We ran GGA-PBEsol on rock-salt lanthanum monotelluride (Fm-3m, No. 225) and found that its bulk modulus B is 62 GPa. Experimentally, it has a bulk modulus of 60.6 GPa.
When TiTaGe₂ (P4mm, No. 99) is calculated with PET-MAD-S 1.6 (machine-learned potential), the bulk modulus B is 128 GPa.
When diamond-cubic Ge (Fd-3m) is calculated with GGA-PBEsol, the bulk modulus B is 68 GPa. In experiments on it, the bulk modulus is 75 GPa (4-coordinated).
We ran GGA-PBEsol on Na (C2/m) and found that its bulk modulus B is 8 GPa. Experiment gives Na (bcc, Im-3m) a bulk modulus of 6.8 GPa (298 K).
We ran GGA-PBEsol on D022 titanium trialuminide and found that its bulk modulus B is 111 GPa. Experiment gives TiAl3 (I4/mmm) a bulk modulus of 105.6 GPa (tI8, polycrystal, average of single-crystal constants).
When Mg2Si (Fm-3m) (-3% uniaxial strain along [001]) is calculated with GGA-PBEsol, the bulk modulus B is 61 GPa. As measured, unstrained Mg2Si (Fm-3m) has a bulk modulus of 55 GPa.
When Cd₂ZnSeTe₂ (I-4m2, No. 119) is calculated with GGA-PBEsol, the bulk modulus B is 48 GPa.
When Al₂NP (Pmc2₁, No. 26) is calculated with PET-OMat-S (machine-learned potential), the bulk modulus B is 120 GPa.
We ran GGA-PBEsol on rock-salt barium oxide and found that its bulk modulus B is 78 GPa. Experimentally, it has a bulk modulus of 66.2 GPa (halite, 298 K, isothermal, K' fixed at 5.7).
When L12 NbRh₃ is calculated with GGA-PBEsol, the bulk modulus B is 284 GPa.
We ran GGA-PBEsol on ZnHgSe₂ (P-4m2, No. 115) and found that its bulk modulus B is 57 GPa.
When ZrSc₂B₆ (R-3m, No. 166) is calculated with PET-OMAD-S (machine-learned potential), the bulk modulus B is 194 GPa.
We ran GGA-PBEsol on ScAl₂GaN₄ (R-3m, No. 166) and found that its bulk modulus B is 239 GPa.
When Zr₃InN₄ (Pm-3m, No. 221) is calculated with GGA-PBEsol, the bulk modulus B is 226 GPa.
We ran GGA-PBEsol on Li₂O (lithium oxide) (Fm-3m, No. 225) and found that its bulk modulus B is 84 GPa. In the lab, Li2O (Fm-3m) shows a bulk modulus of 90 GPa (anti-fluorite).
When PtAg (P4/mmm, No. 123) is calculated with GGA-PBE, the bulk modulus B is 159 GPa.
We ran PET-OMAD-S (machine-learned potential) on Cu₄I₃Br (P-43m, No. 215) and found that its bulk modulus B is 49 GPa.
When NbV (Pm-3m, No. 221) is calculated with PET-OMAD-S (machine-learned potential), the bulk modulus B is 151 GPa. In the lab, NbV (alloy, Im-3m) shows a bulk modulus of 153.8 GPa (from elastic constants measured by in-situ neutron diffraction).
When rock-salt CaTe (Fm-3m) is calculated with rev-vdW-DF2, the bulk modulus B is 39 GPa. Measurements on it find a bulk modulus of 41.8 GPa (rocksalt).
When monoclinic hafnium oxide is calculated with GGA-PBEsol, the bulk modulus B is 203 GPa. As measured, it has a bulk modulus of 195 GPa (X-ray diffraction under pressure).
When PtCuAl₂ (P2/m, No. 10) is calculated with GGA-PBE, the bulk modulus B is 145 GPa.
When BInN₂ (I-42d, No. 122) is calculated with PET-OMAD-S (machine-learned potential), the bulk modulus B is 222 GPa.
When B3 beryllium selenide is calculated with GGA-PBEsol, the bulk modulus B is 80 GPa. Experimentally, it has a bulk modulus of 92.2 GPa.
We ran EAM (force field) on TiWMoAl (F-43m, No. 216) and found that its bulk modulus B is 161 GPa.
We ran GGA-PBEsol on K₄CdSb₂ (R-3m, No. 166) and found that its bulk modulus B is 14 GPa.
We ran PET-OMAD-S (machine-learned potential) on LaY₃S₄ (Pm-3m, No. 221) and found that its bulk modulus B is 93 GPa.
We ran GGA-PBEsol on In₃GaN₄ (P-4m2, No. 115) and found that its bulk modulus B is 145 GPa.
When Ba₂TeSe (P4/mmm, No. 123) is calculated with DFT-LDA, the bulk modulus B is 39 GPa.
We ran revPBE+D3 on BaCl₂ (barium chloride) (Fm-3m, No. 225) (on the lattice of SrCl2) and found that its bulk modulus B is 51 GPa. As measured, unstrained BaCl2 (Pnma) has a bulk modulus of 47.2 GPa.
We ran GGA-PBEsol on Pt (platinum) and found that its bulk modulus B is 290 GPa. Measurements on it find a bulk modulus of 278 GPa (compressibility).
When AlAs (aluminum arsenide) is calculated with DFT-LDA, the bulk modulus B is 75 GPa. When it is measured, the bulk modulus is 77 GPa (zincblende).
We ran GGA-PBEsol on TaTiMoP₃ (P3m1, No. 156) and found that its bulk modulus B is 193 GPa.